Computed values

crystal; space group; system; theory; remark; result; experimental value
2H-WTe2; -; Te-site P (PTe), 6.25% P; rev-vdW-DF2; -; "theoretical widest gap in the density of states around E_F 0.319 eV; theoretical electronic gap between occupied and empty levels 0.000 eV"; WTe2 (1T', 6-layer polytype): band gap 0.06 eV (quantum spin Hall monolayer on bilayer graphene/6H-SiC, scanning tunneling spectroscopy)
ordered Mg0.25Zn0.75O; #121; neutral Zn vacancy defect (VZn) (site 2 of 2), 32-atom cell; PBEsol; -; "theoretical widest gap in the density of states around E_F 1.280 eV; theoretical electronic gap between occupied and empty levels 0.000 eV"; Mg0.25Zn0.75O (alloy, P63mc): band gap 3.83 eV (film, optical absorption)
GeBiSb3Te7; #156; Te-site Br (BrTe) (site 5 of 7), 14.3% Br; LDA; -; "theoretical widest gap in the density of states around E_F 0.213 eV; theoretical electronic gap between occupied and empty levels 0.000 eV"; -
antifluorite Na2S; Fm-3m; -; PBE; -; "theoretical widest gap in the density of states around E_F 2.457 eV; theoretical electronic gap between occupied and empty levels 2.457 eV"; -
GaAlInYO6; #146; -; HSEsol; -; "theoretical widest gap in the density of states around E_F 4.410 eV; theoretical electronic gap between occupied and empty levels 4.410 eV"; -
Zn2VAsO7; Cm; Br substituting for O (site 3 of 5), 1 in 21; HSE06; doubtful; theoretical widest gap in the density of states around E_F 2.783 eV; -
WZ AlAs; -; As-site Se (SeAs), 1 in 18; LDA; -; "theoretical widest gap in the density of states around E_F 1.466 eV; theoretical electronic gap between occupied and empty levels 0.000 eV"; undoped AlAs (F-43m): band gap 2.16 eV (approximate)
ordered Ga0.5Al0.5N; #156; -; PBEsol; -; "theoretical widest gap in the density of states around E_F 2.729 eV; theoretical electronic gap between occupied and empty levels 2.729 eV"; -
4H-ZnS; #186; -; HSE06; -; "theoretical widest gap in the density of states around E_F 3.291 eV; theoretical electronic gap between occupied and empty levels 3.291 eV"; band gap 3.85 eV (4H)
rhombohedral FeBiO3; -; neutral Bi-on-Fe antisite (BiFe), 30-atom cell; r2SCAN; -; "theoretical widest gap in the density of states around E_F 0.892 eV; theoretical electronic gap between occupied and empty levels 0.892 eV"; -
Al2GaN3; #156; neutral Al-on-Ga antisite (AlGa), under +2% of biaxial strain in the (0001) plane ({111} on the underlying cubic axes), 24-atom cell; HSE06@PBE; -; "theoretical widest gap in the density of states around E_F 4.109 eV; theoretical electronic gap between occupied and empty levels 4.109 eV"; Al2GaN3 (alloy, P63mc): band gap 4.87 eV (film, optical transmittance and reflectance)
NbTaY2O8; #5; neutral O vacancy defect (VO) (site 3 of 4), 24-atom cell; PBE; -; "theoretical widest gap in the density of states around E_F 2.688 eV; theoretical electronic gap between occupied and empty levels 0.794 eV"; -
rutile SnO2; #136; -; PBE0@PBE; -; "theoretical widest gap in the density of states around E_F 3.069 eV; theoretical electronic gap between occupied and empty levels 3.069 eV"; band gap 3.6 eV (tetragonal)
ordered W0.75Mo0.25Se2; #44; -; HSEsol; -; "theoretical widest gap in the density of states around E_F 1.369 eV; theoretical electronic gap between occupied and empty levels 1.369 eV"; -
ordered Sn0.5Ge0.5O2; #31; -; HSE06@PBE; -; "theoretical widest gap in the density of states around E_F 2.492 eV; theoretical electronic gap between occupied and empty levels 2.492 eV"; -
alpha-LiBO2; -; -; HSE06@PBE; -; "theoretical widest gap in the density of states around E_F 7.531 eV; theoretical electronic gap between occupied and empty levels 7.531 eV"; optical gap 7.56 eV (vacuum-UV transmission cutoff)
ordered Ge0.3Si0.7; #8; -; GFN1-xTB (tight binding); -; "theoretical widest gap in the density of states around E_F 0.413 eV; theoretical electronic gap between occupied and empty levels 0.413 eV"; Ge0.3Si0.7 (alloy, amorphous): optical gap 1.55 eV (film, hydrogenated (a-Si1-xGex:H), glow discharge)
Al2GaAs2P; #156; -; HSE06; -; "theoretical widest gap in the density of states around E_F 1.978 eV; theoretical electronic gap between occupied and empty levels 1.978 eV"; -
RbKCl2; P4/mmm; Sr substituting for K, 1 in 8; AM05; doubtful: the moment doesn't fit the electron count, so bands are partly filled on this k-mesh; "theoretical widest gap in the density of states around E_F 4.724 eV; theoretical electronic gap between occupied and empty levels 0.000 eV"; -
TiSnPb2O6; #99; -; PBE; -; "theoretical widest gap in the density of states around E_F 1.688 eV; theoretical electronic gap between occupied and empty levels 1.688 eV"; -
zinc-blende GaSb; F-43m; Cd substituting for Ga, 1 in 27; r2SCAN+rVV10; -; "theoretical widest gap in the density of states around E_F 0.400 eV; theoretical electronic gap between occupied and empty levels 0.000 eV"; undoped GaSb (F-43m): band gap 0.67 eV (direct)
Cu2AuI3; #156; neutral I vacancy defect (VI) (site 3 of 6), 36-atom cell; LDA; -; "theoretical widest gap in the density of states around E_F 0.399 eV; theoretical electronic gap between occupied and empty levels 0.000 eV"; -
SiO2; #4; Si-site Sb (SbSi) (site 2 of 2), 1 in 12; HSE06@PBE; -; "theoretical widest gap in the density of states around E_F 3.244 eV; theoretical electronic gap between occupied and empty levels 1.927 eV; total spin magnetic moment of the cell 1 μB; maximum spin magnetic moment on a single atom 0.195 μB"; undoped SiO2 (phase not stated): band gap 9.0 eV (indirect)
ordered Ta1.5Nb0.5O5; #38; -; PBEsol; -; "theoretical widest gap in the density of states around E_F 2.595 eV; theoretical electronic gap between occupied and empty levels 2.595 eV"; -